Computed values

Task: estimate the PET-OMAD-S+D3(BJ) (machine-learned potential) result for Al₃AsSb₂ (space group I4̄m2) ((001) in-plane biaxial strain of -3.6%, no out-of-plane cell relaxation).
Answer: energy relative to the unstrained cell 30.41 meV/atom and mean in-plane stress, positive in tension -5.590 GPa

Q: What does WC give for Na₂Li₂SrP₂ (space group R3̄m)?
A: The calculated band gap is 1.08 eV.

Task: estimate the DFT (r2SCAN) result for KAsF₆ (space group R3̄).
Answer: lattice constant a 7.310 Å, lattice constant c 7.170 Å, density 3.423 g/cm³, mean distance to the nearest neighbour 1.881 Å, shortest distance from F to its first shell of neighbours 1.741 Å and longest distance from F to its first shell of neighbours 1.741 Å
Measurements on KAsF6 (R-3) find a = 7.348, c = 7.274 Å (291 K, diffraction).

Q: What does hybrid DFT (HSE06) give for Ga₂O₃ (space group Ia3̄)?
A: The lowest optical phonon at the zone centre (negative if imaginary) is 145.2 cm⁻¹.

Q: What does MS2 give for Sr2ZnCdO2Te2 (space group Cm) (remark: doubtful: it includes the strain energy of another functional's geometry)?
A: The formation energy is -1.60 eV/atom.

Task: estimate the r2SCAN+D3(BJ) result for 4H-Ge (-0.8% [112̄0] uniaxial strain).
Answer: volume 22.5 Å³/atom
When unstrained Ge (Fd-3m) is measured, the volume is 22.63 Å³/atom (diffraction).

Task: estimate the DFT-PBEsol result for RbMgTlF₄ (space group I4mm) (+1.2% (001) biaxial strain).
Answer: volume 16.4 Å³/atom

Q: What does hybrid DFT (HSE06) give for KHgSb (space group P63/mmc)?
A: The calculated band gap is 0.00 eV.
In the lab, KHgSb (P63/mmc) shows a band gap of 0.2 eV (roughly, an indirect gap, at 10 K, by angle-resolved photoemission, on a single crystal).

Task: estimate the r2SCAN+SOC result for HfMoN2 (space group Pmmn) (remark: doubtful: it includes the strain energy of another functional's geometry).
Answer: formation energy -1.07 eV/atom

Task: estimate the MACE-MPA-0 (machine-learned potential) result for Ba2Cd2P2O (space group I4/mmm).
Answer: formation energy -0.89 eV/atom

Q: What does DFT-PBEsol give for rhombohedral BaTiO3 (space group R3m) (-1.6% biaxial strain in the (11-20) plane)?
A: The volume is 12.4 Å³/atom.
In the lab, unstrained BaTiO3 (R3m) shows a volume of 12.84 Å³/atom (diffraction).

Q: What does DFT-PBEsol give for Rh3CuTi4 (space group P4/mmm)?
A: The volume is 14.3 Å³/atom.